Compound; Space group; Case; Method; Result; experiment
tetragonal KCuTiN2; P-4m2; -; GGA-PBEsol; orientationally averaged effective hole mass (harmonic average) 1.465 m_e; -
monoclinic Co4B3; C2/c; -0.5% uniaxial strain along [100]; PET-OMat-S (machine-learned potential); cell volume per atom 8.3 Å^3/atom; -
orthorhombic Sc2InAlN4; Pmmm; at 5 GPa; GGA-PBEsol; "lattice parameter a 3.081 Å; b lattice parameter 4.433 Å; lattice constant c 6.236 Å; crystallographic density D_x 5.609 g/cm^3; average nearest-neighbor distance ⟨d_NN⟩ 2.138 Å"; -
orthorhombic HfZr2TiO8; C222; -2% uniaxial strain along [100]; MACE-MPA-0 (machine-learned potential); "energy difference ΔE with respect to the unstrained lattice 2.237 meV atom⁻¹; axial stress under uniaxial loading (tensile positive) -2.556 GPa"; -
rhombohedral TiCr3O6; R3; -; GGA-PBEsol; "lattice parameter a 4.885 Å; lattice constant c 13.82 Å; crystallographic density D_x 5.230 g/cm^3; average nearest-neighbor distance ⟨d_NN⟩ 1.948 Å"; -
hexagonal La5AgPb3; P6_3/mcm; -; r²SCAN; density of states within about 0.4 eV of the Fermi energy 0.858 states/eV per atom; -
orthorhombic MgPbZr2S6; Pmm2; -; GGA-PBE; calculated minimum vertical band gap 1.717 eV; -
LTO La2NiO4; -; -; PBE+U; cell volume per atom 13.9 Å^3/atom; volume 13.47 Å³/atom (diffraction)